Computed values

We ran DFT (r2SCAN) on CaMg4Ir in #51 and found that its mean atomic volume is 23.1 Å^3/atom.
We ran DFT (r2SCAN) on Y3Ni3Si in #12 and found that its mean atomic volume is 19.1 Å^3/atom.
When BaVAsO6 in #149 is calculated with DFT (r2SCAN), the mean atomic volume is 13.7 Å^3/atom.
We ran DFT (r2SCAN) on Mg3Rh3CuGa2 in #189 and found that its mean atomic volume is 14.5 Å^3/atom.
We ran r²SCAN+rVV10 on BaCaAu2Sb2 in #164 and found that its mean atomic volume is 27.6 Å^3/atom.
When La8Rh5Pd in #82 is calculated with DFT (r2SCAN), the mean atomic volume is 26.3 Å^3/atom.
We ran DFT (r2SCAN) on BiCd2HfO6 in R3 and found that its mean atomic volume is 13.6 Å^3/atom.
We ran r²SCAN+rVV10 on Cs3Na3MgBr8 in #166 and found that its mean atomic volume is 35.2 Å^3/atom.
When Sr2MnHfO6 in #12 is calculated with r²SCAN+U, the mean atomic volume is 12.3 Å^3/atom.
When U3ScSb5 in #193 is calculated with r²SCAN+rVV10, the mean atomic volume is 25.9 Å^3/atom. Experiment gives it a volume of 25.30 Å³/atom (293 K, diffraction).
When MgRh6B5 in #12 is calculated with DFT (r2SCAN), the mean atomic volume is 11.9 Å^3/atom.
We ran DFT (r2SCAN) on ordered Ba0.375Ca0.625 in #166 and found that its mean atomic volume is 50.7 Å^3/atom.
When Nb4Zn in #69 is calculated with DFT (r2SCAN), the mean atomic volume is 17.3 Å^3/atom.
When Li3FeF6 in Pna21 is calculated with r²SCAN+U, the mean atomic volume is 10.0 Å^3/atom.
We ran r²SCAN+U+rVV10 on CuNpCl6 in #12 and found that its mean atomic volume is 25.7 Å^3/atom.
When C15H13ClN2O3 in P-1 is calculated with r²SCAN+rVV10, the mean atomic volume is 9.6 Å^3/atom.
We ran DFT (r2SCAN) on ScFe4Sb12 in Im-3 and found that its mean atomic volume is 22.6 Å^3/atom.
When Ni9PdSb2 in #123 is calculated with DFT (r2SCAN), the mean atomic volume is 12.3 Å^3/atom.
We ran DFT (r2SCAN) on BaAu3Si in P4/nmm and found that its mean atomic volume is 22.8 Å^3/atom.
We ran r²SCAN+rVV10 on RbHfH2Cl8 in #2 and found that its mean atomic volume is 27.6 Å^3/atom.
When Ca5Pt2Sn in #140 is calculated with DFT (r2SCAN), the mean atomic volume is 27.6 Å^3/atom.
When SrInGa in #12 is calculated with DFT (r2SCAN), the mean atomic volume is 26.6 Å^3/atom.
When SrCa2Pt2 in #127 is calculated with DFT (r2SCAN), the mean atomic volume is 25.8 Å^3/atom.
When PdPuCl6 in #12 is calculated with r²SCAN+rVV10, the mean atomic volume is 26.6 Å^3/atom.
When KAg2OsCl8 in #2 is calculated with r²SCAN+rVV10, the mean atomic volume is 24.5 Å^3/atom.
We ran DFT (r2SCAN) on Y2B5 in #15 and found that its mean atomic volume is 12.6 Å^3/atom.
When CoAuS2 in #194 is calculated with DFT (r2SCAN), the mean atomic volume is 16.9 Å^3/atom.
When CaCu2V2O8 in #14 is calculated with r²SCAN+U, the mean atomic volume is 13.0 Å^3/atom.
We ran r²SCAN+U on In2USnBr8 in #2 and found that its mean atomic volume is 38.5 Å^3/atom.
When Ba2GaBiAs in #11 is calculated with r²SCAN+rVV10, the mean atomic volume is 35.6 Å^3/atom.
We ran DFT (r2SCAN) on La2Pd6As3 in #189 and found that its mean atomic volume is 19.3 Å^3/atom.
We ran DFT (r2SCAN) on CoAu3Al6 in P3m1 and found that its mean atomic volume is 16.3 Å^3/atom.